First-principles data

When rhombohedral La2GeICl in R3m is calculated with r2SCAN+D4, the magnetic moment is 0.00 μ_B/atom. When orthorhombic Rb4S3 in Pmmm is calculated with HSE06, the calculated E_gap is 2.48 eV. When hexagonal Y2RhSi3 in P6/mmm is calculated with PBE, the magnetic moment is 0.00 μ_B/atom. When Zn2Sc2(CN2)5 in C2/m is calculated with PBE, the calculated density is 2.92 g cm⁻³, the E_hull (compound itself excluded from the hull) is 70 meV atom⁻¹ and the E_coh per atom is 5.77 eV/atom. When Na3GdI6 in C2 is calculated with r2SCAN+rVV10, the E_form is -1.51 eV/atom. We ran r²SCAN on LiCu3Fe4O12 in Im-3 (transition: Curie) and found that its energy of the disordered local moment (DLM) state above the ordered state is 190 meV per spin, its ratio of spin-disordered to spin-ordered local moment magnitude is 99 % and its pressure change on spin disordering is 0.5 GPa. We ran HSE06 on tetragonal TlCuSe in P4/nmm and found that its calculated minimum vertical gap between the valence and conduction bands is 1.42 eV. When orthorhombic TaCoB2 in Pnma is calculated with PBE, the E_form is -0.64 eV/atom. We ran r2SCAN+rVV10 on ε-FeO(OH) in Pmn21 and found that its calculated E_gap is 1.22 eV. We ran r²SCAN on trigonal Y2MgNi3Sb3 in P3m1 and found that its volume per atom is 20.4 Å³ per atom. We ran r²SCAN on cubic rubidium hexafluorotantalate (RbTaF6) in Fm-3m and found that its magnetic moment is 0.00 μ_B/atom. When hexagonal W2InC in P63/mmc is calculated with r²SCAN, the calculated E_gap is 0.00 eV. When monoclinic strontium hydroxyfluoride (Sr(OH)F) in Cm is calculated with r2SCAN+rVV10, the calculated E_gap is 5.32 eV. When tetragonal LiErO2 is calculated with r²SCAN, the volume per atom is 12.2 Å³ per atom. Experimentally, LiErO2 (I41/amd) has a volume of 12.53 Å³/atom (diffraction). When rhombohedral BiAuS2 in R-3m is calculated with r2SCAN+rVV10, the calculated E_gap is 0.00 eV. We ran r2SCAN+rVV10 on tetragonal ordered Cs0.5Rb0.5Cl in P4/mmm (remark: without LO-TO splitting) and found that its maximum zone-center phonon frequency (no LO-TO splitting) is 161 1/cm. We ran r2SCAN+rVV10 on EuCO3 in P63mc and found that its E_form is -2.41 eV/atom. We ran r²SCAN on SiAs in P2/m and found that its calculated density is 3.03 g cm⁻³, its E_hull (compound itself excluded from the hull) is 27 meV atom⁻¹ and its E_coh per atom is 3.87 eV/atom. Experiment gives SiAs (C2/m) a density of 3.76 g/cm³. We ran r²SCAN on orthorhombic AlMoO2(OH)2 in Fdd2 and found that its E_form is -1.92 eV/atom. When FrCo2F7 in P4/mmm is calculated with r2SCAN+U fit to orders, the magnon bandwidth from energy mapping is 83 meV, the paramagnetic Curie temperature θ_p by total-energy mapping of magnetic orders is -678 K, the spin-wave velocity v_sw from exchange constants fitted to different magnetic orders is 30.8 km s⁻¹ and the molecular-field Néel point (fit to ordered spin states) is 644 K. We ran r2SCAN+rVV10 on rhombohedral Cs2Ba(CO3)2 in R-3m and found that its compression modulus is 35 GPa. When Sc2TiAlC4 in Immm is calculated with r²SCAN, the calculated E_gap is 0.00 eV. When tetragonal GdBi2O4Br in P4/mmm is calculated with r²SCAN, the magnetic moment is 0.00 μ_B/atom. When orthorhombic CrSiO3 in Pnma is calculated with a study of an altermagnet's splitting in HSE06 (with r2SCAN+U's k-mesh correction) (remark: from a coarse k-mesh), the mean altermagnetic spin-splitting energy calculated with the HSE06 hybrid functional is 0.007 eV.